Computed values

With PBEsol+D3, we obtain for O [P42/mnm, No. 136] (at 3 GPa) a largest single-site spin moment (m_max) of 0.624 μB.

With DFT-PBEsol, we obtain for GdScO3 [P63/mmc, No. 194] a lattice parameter along the a axis of 3.593 Å, a cell parameter along the c axis of 12.23 Å, a density of 6.076 g/cm^3 and an average nearest-neighbour interatomic distance of 2.102 Å. In experiments on GdScO3 (perovskite, Pnma), the density is 6.638 g/cm³ (from unit-cell volume).

With HISS, we obtain for TiRhCoCd [I-4m2] (on the lattice of TiRhCoIn) a computed Eg of 0.00 eV.

With DFT-PBEsol, we obtain for CdHfN2 [I41/amd, No. 141] (on the lattice of ZnHfN2) a mh* (harmonic average over directions) of 0.531 m_e and a median optical transition energy of 5.268 eV.

Calculations on stannite Cu2CdSnTe4 with r2SCAN+D3(BJ) yield a computed Eg of 0.16 eV.

Calculations on CaMgTi4O10 [Amm2, No. 38] (+1% uniaxial strain along [001]) with DFT-HSE06 yield a distance from oxygen to the furthest atom in its first coordination sphere of 2.145 Å.

Calculations on Zr2RuSi2 [Immm, No. 71] with PET-OMat-S (machine-learned potential) yield a modulus of rigidity (Hill average) of 97.94 GPa, a Young's modulus (Voigt–Reuss–Hill average) of 245.5 GPa, a VRH Poisson's ratio of 0.253, a longitudinal acoustic velocity (polycrystalline average) of 6.654 km s⁻¹, a shear sound speed (polycrystalline) of 3.825 km s⁻¹ and a Debye temperature derived from elastic moduli of 493.3 K.

With DFT-HSE06, we obtain for Rb2NiPbO4 [P2/m, No. 10] a computed Eg of 2.47 eV.

Calculations on BaRh3Ni2 [P6/mmm, No. 191] with DFT-PBEsol yield an electronic DOS in a window of about ±0.2 eV centered on the Fermi energy of 1.251 states/eV per atom, a modulus of rigidity (Hill average) of 64.14 GPa, a Young's modulus (Voigt–Reuss–Hill average) of 168.8 GPa, an elastic stiffness c11 of 217.9 GPa, an elastic stiffness c12 of 108.0 GPa and an elastic stiffness c13 of 115.9 GPa.

With DFT-r2SCAN, we obtain for NaTbS2 [R-3m, No. 166] a magnetization M of 1.50 μB per atom.

Calculations on SiSe2 [P-3m1] (-2% uniaxial strain along [11-20]) with HSE06+D3 yield a mean atomic volume of 21.3 A^3/atom. In the lab, unstrained SiSe2 (Ibam) shows a volume of 28.28 Å³/atom (diffraction).

Calculations on Sr2ZrIrO6 [C2/m, No. 12] with MACE-MPA-0 (machine-learned potential) yield a modulus of rigidity (Hill average) of 55.91 GPa, a Young's modulus (Voigt–Reuss–Hill average) of 149.4 GPa, a VRH Poisson's ratio of 0.337, a longitudinal acoustic velocity (polycrystalline average) of 5.768 km s⁻¹, a shear sound speed (polycrystalline) of 2.863 km s⁻¹ and a Debye temperature derived from elastic moduli of 401.7 K.